Simulation summary

Crystal; Symmetry; Method; non-SOC r2SCAN band gap [eV]; experiment
Rb8I3BrCl4; R-3m; DFT (r2SCAN); 4.51; -
GaBaF5; No. 15; DFT (r2SCAN); 6.88; -
SnAuYS3; No. 62; DFT (r2SCAN); 0.59; -
Li2RbPSe4; No. 121; DFT (r2SCAN); 1.85; -
strontium fluorotitanate (SrTiF6); No. 225; DFT (r2SCAN); 5.49; -
caesium dithionate (Cs2S2O6); No. 186; DFT (r2SCAN); 6.11; -
YbBi2S4; Pnma; DFT (r2SCAN); 0.16; -
ZnBa2AsP; No. 59; DFT (r2SCAN); 0.31; -
HfRb2Br4F2; No. 12; DFT (r2SCAN); 3.64; -
BiSb3Te6; No. 11; DFT (r2SCAN); 0.43; BiSb3Te6 (alloy, R-3m): band gap = 0.17 eV (FTIR absorption edge)
C13H13NO3; No. 4; DFT (r2SCAN); 3.29; -
NaZnSO4F; No. 15; DFT (r2SCAN); 5.32; -
In2HgPbI4; No. 12; DFT (r2SCAN); 1.28; -
Pa2SrCs2O7; No. 139; DFT (r2SCAN); 3.51; -
Cl3F; No. 36; DFT (r2SCAN); 2.56; -
K3SiNO3F6; No. 194; DFT (r2SCAN); 4.07; -
Fr3IBr2; No. 164; DFT (r2SCAN); 4.11; -
HfAg2Fr2Se4; No. 21; DFT (r2SCAN); 2.18; -
Sn2Ni2TiZr; No. 6; DFT (r2SCAN); 0.56; -
BaAs; No. 12; DFT (r2SCAN); 0.20; -
TaLaBa2O6; No. 14; DFT (r2SCAN); 4.13; -
disodium disilicate (Na2Si2O5); No. 60; DFT (r2SCAN); 5.18; -
ScYH2Br4; No. 187; DFT (r2SCAN); 3.06; -
C20H13NO2; No. 4; DFT (r2SCAN); 2.18; -
PbNaCsF6; No. 149; DFT (r2SCAN); 4.52; -
YNb3Se6; P63/mcm; DFT (r2SCAN); 0.44; -
CsTl2NbF8; P2/m; DFT (r2SCAN); 2.99; -
C17H11LaO11; No. 2; DFT (r2SCAN); 3.26; -
wadeite-type SnRb2Si3O9; -; DFT (r2SCAN); 4.86; -
C11H13BrN2O2; No. 4; DFT (r2SCAN); 3.47; -
MgP2; No. 96; DFT (r2SCAN); 1.66; -
C14H14N2O4; No. 2; DFT (r2SCAN); 3.17; -